formula; space group; case; method; remark; net magnetic moment [μB/atom]; expt.
Fe2AlB2; P4/mbm; -; DFT (PBEsol); -; 0.52; FeAl0.5B (alloy, Cmmm): saturation moment per atom 0.476 μB (2 K, SQUID saturation magnetization)
MnB4; Pnnm; (010) surface, 8.0 Å film; r2SCAN meta-GGA; -; 0.25; -
HfNbMnCo; F-43m; -; HSE06 hybrid DFT; -; 0.31; -
CeCuOTe; P4/nmm; (100) facet, 8.1 Å thick film; DFT-LDA; -; 0.25; -
ε-FeSi; P213; (001) surface, 8.8 Å film; DFT (PBEsol); -; 0.25; -
Ag2Cu2TeO6; -; (010) film, ~9 Å thick, indexed on the ordered crystal's axes, outermost Cu replaced by Zn; DFT (PBEsol); doubtful; 0.09; -
FePdNi2Pt; P1; -; DFT (PBEsol); -; 0.97; -
CrPt5; P4/mmm; (110) surface, 5.7 Å film; MS1; doubtful: the cells may differ in a second way, such as a distortion that only some of them made, so their differences needn't come from the stated change; 0.40; -